Computed values

Calculations on tetragonal Zr₂Cu with r2SCAN yield a cell volume per atom of 19.3 Å³/atom. When it is measured, the volume is 19.33 Å³/atom (diffraction).
Calculations on a (101̄1)-oriented CaGa₂Sb₂O₇ surface (R32, #155) with r2SCAN yield a γ_surf of 0.77 J/m².
With r2SCAN, we obtain for Ta2Pd3Se8 (Pbam) (temperature: 300, carriers: holes, doping: 19) a hole mobility μh at room temperature along the second-highest-mobility axis (AMSET) of 21 cm²/Vs, a fraction of hole scattering due to polar phonons in the pure crystal at room temperature of 86 %, an intrinsic hole–polar-phonon scattering rate at room temperature of 36.7 per ps, a μh (p = 10¹⁹ cm⁻³, 300 K, AMSET) of 13 cm²/Vs, an AMSET-predicted p-type electrical conductivity at a carrier density of 10¹⁹ cm⁻³ and T = 300 K of 20 S/cm and a maximum p-type power factor along the best axis at room temperature from AMSET of 18.1 μW/(cm K²).
Calculations on Cu2Al2Te3S (C2) with AMSET without the carriers' screening of phonons (r²SCAN's bands fitted to HSE06's, with spin-orbit coupling) yield a fraction of hole scattering due to polar phonons in the pure crystal at 600 K of 95 %, a best-to-worst-axis S²σ ratio at 600 K from AMSET, at the hole concentration that maximises the best-axis S²σ of 1.4, a maximum p-type power factor along the best axis at 600 K from AMSET of 20.0 μW/(cm K²), an AMSET-predicted p-type electrical conductivity at a carrier density of 10¹⁹ cm⁻³ and T = 600 K of 41 S/cm and a μh (p = 10¹⁹ cm⁻³, 600 K, AMSET) of 25 cm²/Vs.
With HSE06+D3, we obtain for Sr₂Mg(BO₃)₂ (C2/m, #12) a heat of formation of -3.01 eV atom⁻¹.
With r2SCAN, we obtain for V₅P₂N (Pbam, #55) a D_calc of 6.01 g/cc, a formation energy with respect to competing phases of 24 meV/atom, a cohesive energy per atom of 5.34 eV atom⁻¹ and an electronic density of states at the Fermi level N(EF) of 0.49 per eV per atom.
With r²SCAN+rVV10, we obtain for Y5MgTe4 (I4/m) a net spin moment of 0.00 μB/atom.
Calculations on Na₄MgIn(PO₄)₃ (R3c, #161) with HSE06 yield a heat of formation of -2.36 eV atom⁻¹.